compound  symmetry  functional  average volume per atom [A^3/atom]  observed
NpOs2Si2  I4/mmm  r²SCAN  16.9  -
VCuAl  Imma  r²SCAN  13.2  -
NaPt  P63/mmc  r²SCAN  19.1  -
RbMnCl4  Amm2  r2SCAN+U+rVV10  28.2  -
Na2Pt2In  P-3m1  r²SCAN  21.5  -
Nd(OH)3·2H2O  Pnma  r2SCAN+rVV10  8.2  -
Mn4Fe5Co  P4/nmm  r²SCAN  12.4  -
FeMoO4  F-43m  r²SCAN  25.4  -
Sc4FeCoSi4  Cm  r²SCAN  16.2  -
YbMg2Sb2  P-3m1  GGA-PBE  28.3  volume 28.24 Å³/atom (diffraction)
potassium hexafluorobromate  F-43m  PBE0  19.6  -
Na4Fe2O5  P-1  r²SCAN  14.2  Na4Fe2O5 (P21/c): volume 13.62 Å³/atom (diffraction)
uranium digermanide  P21/m  r²SCAN  21.7  -
LiCoFeO3  C2/m  r2SCAN+U  9.2  -
Y2H4Te  P-3m1  r2SCANh  13.8  -
BaCaPb  Pnma  r²SCAN  38.9  -
cobalt trifluoride  C2221  r2SCANh  11.2  CoF3 (R-3c): volume 12.09 Å³/atom (diffraction)
Cr3B2  P4/mbm  GGA-PBE  8.9  -
calcite CaCO3  R-3c  GGA-PBE  12.7  volume 12.24 Å³/atom (diffraction)
U4C2N  R-3m  r²SCAN  16.0  -
K4CaSb2  P-4m2  GGA-PBE  37.9  -
NbCoC2  P4/nmm  r²SCAN  9.4  -
potassium perchlorate  P41212  r²SCAN  14.7  KClO4 (Pnma): volume 14.80 Å³/atom (120 K, diffraction)
Hg2AlBr4  P-1  r2SCAN+rVV10  30.5  -
PaU2Se6  P-62m  HSE  23.7  -
Ag2CuF4  Cmce  r²SCAN  13.7  -
iridium heptafluoride  Aea2  r²SCAN  14.8  -
Rb2NiO2  I4/mmm  GGA-PBE  23.7  volume 22.82 Å³/atom (diffraction)
Ca6OsGa2  Immm  r²SCAN  28.9  -
KLaCrOsO6  F-43m  r²SCAN  11.8  -
Tm3TiBi5  P63/mcm  r2SCAN+rVV10  26.2  -
Cu2NiO3  C2/c  r²SCAN  9.6  -